Q: What does HSE give for S1 Zr1 [No. 216]?
A: The volume is 23 Å3/atom.
Experimentally, S1 Zr1 (P4/nmm) has a volume of 19.88 Å³/atom (diffraction).

Q: What does PET-OMat-S (machine-learned potential) give for Al1 K2 O6 Ta1 [No. 225] (uniaxial strain ε = -1.5% along [001])?
A: The strain energy per atom is 1.910 meV/atom and the σ (uniaxial, tension positive) is -3.377 GPa.

Task: estimate the PBEsol+U result for Ni1 O6 Sr2 Te1 [No. 71] (parallel spins).
Answer: maximum local spin moment 1.823 μB

Q: What does vdW-DF give for As1 Bi1 Ca1 O6 [No. 149]?
A: The m_e* is 0.44 m_e.

Q: What does PBEsol+U give for Ca3 Mg4 Sr1 [No. 123]?
A: The average DOS within approximately ±0.2 eV of the Fermi level is 0.881 states/eV per atom.

Q: What does r²SCAN give for Au3 Cu1 La2 Sb4 [No. 115] (remark: doubtful)?
A: The average DOS within approximately ±0.2 eV of the Fermi level is 0.288 states/eV per atom.

Q: What does MACE-MPA-0+D3(BJ) (machine-learned potential) give for Hg1 S1 Se1 Zn1 [No. 156] (-3% biaxial strain parallel to (10-10)) (remark: without LO-TO splitting)?
A: The ω_max(Γ) is 304 cm^-1.

Task: estimate the GGA-PBEsol result for H4CrO2Cl2 [C2/m] (spins 120° spiral).
Answer: mean nearest-neighbour distance 1.349 Å

Task: estimate the AM05 result for Ca2 Co1 Rh3 [No. 166].
Answer: calculated band gap E_g 0.0 eV

Q: What does r²SCAN give for LaLiCu2Ni2 [P-3m1] (-1% biaxial strain in the (10-10) plane)?
A: The average DOS within approximately ±0.2 eV of the Fermi level is 0.523 states/eV per atom, the strain energy per atom is 1.103 meV/atom and the mean in-plane stress σ_∥ (positive = tensile) is -1.021 GPa.

Task: estimate the LDA result for Ge2 S1 Se1 [No. 160].
Answer: volume 21 Å3/atom

Q: What does rev-vdW-DF2 give for Bi1 Cl1 Se1 [No. 11]?
A: The volume is 30 Å3/atom.

Q: What does HSE06+D3(BJ) give for O7 P4 Se1 [No. 2] (under 2 GPa pressure)?
A: The calculated lowest direct bandgap is 4.237 eV.

Task: estimate the HSE06+D3 result for Xe [No. 229] (remark: doubtful).
Answer: harmonic mean of the directional hole effective masses 2.066 m_e

Q: What does rVV10 give for C6H10Br2HgN2S4 [No. 2] (remark: doubtful)?
A: The harmonic mean of the directional hole effective masses is 3.541 m_e.

Q: What does HSE give for orthorhombic MgSiN2 (uniaxial strain ε = +0.8% along [001])?
A: The m_e* is 0.36 m_e.